compound & symmetry & case & lab value & functional & result \\
\hline
Ti3Pt & Pm-3n & (111) surface & - & DFT (r2SCAN) & E_surf 2.2 J m⁻² \\
hexagonal Fe1 Ga1 Mn1(10-11) & P6_3/mmc & - & - & DFT (r2SCAN) & E_surf 1.8 J m⁻² \\
MnCuGa & P63/mmc & (11-20) surface & - & DFT (r2SCAN) & work function 4.6 eV \\
tetragonal Sm1 Tl1 & P4/mmm & - & volume = 27.63 Å³/atom (diffraction) & r2SCAN+rVV10 & atomic volume 28 Å³ per atom \\
orthorhombic H4 Li2 Mn1 & Cmmm & - & - & DFT (r2SCAN) & formation energy -0.2 eV per atom \\
O3-type NaCrO2 & - & - & - & r2SCAN+U & atomic volume 10 Å³ per atom \\
hexagonal C1 Nb2 Si1 & P6_3/mmc & - & - & DFT (r2SCAN) & shear modulus G 118 GPa; Young's modulus E 299 GPa \\
cubic Al1 Sb1 & F-43m & - & - & diffusion Monte Carlo on cohesion (with LDA's fixed nodes, against r2SCAN+rVV10) & diffusion Monte Carlo correction to the cohesive energy -0.17 eV per atom \\
hexagonal Ga2 Hf6 Ru1(21-30) & P-62m & - & - & DFT (r2SCAN) & E_surf 2.0 J m⁻² \\
monoclinic Lu1 O9 P3 & Cc & - & - & r2SCAN+rVV10 & shear modulus G 30 GPa; Young's modulus E 72 GPa \\
hexagonal Al2 Fe3 Ge1 & P6_3/mmc & - & - & DFT (r2SCAN) & atomic volume 13 Å³ per atom \\
orthorhombic Al2 B2 Mn3 & Cmmm & - & - & r2SCAN+DMFT at 600 K with a fixed double counting, paramagnetic & PM-state E_gap (DMFT) 0.0 eV; largest equal-time local moment ⟨m_z²⟩^(1/2) from dynamical mean-field theory (DMFT) 2.40 μ_B \\
rhombohedral Al1 Cd1 S1 Sb1 & R3m & - & - & DFT (r2SCAN) & r2SCAN high-frequency relative permittivity 7.62 \\
KNa2ScI6 & R3 & - & - & r2SCAN+rVV10 & formation energy -1.5 eV per atom \\
tetragonal Os2 Si3 & P-4c2 & - & Os2 Si3 (Pbcn): formation enthalpy = -49.5 kcal/mol (298 K) & hybrid DFT (HSE06) & formation energy -0.5 eV per atom \\
hexagonal Cu1 Ga1 Hf1 & P6_3/mmc & - & - & DFT (r2SCAN) & K_0 141 GPa \\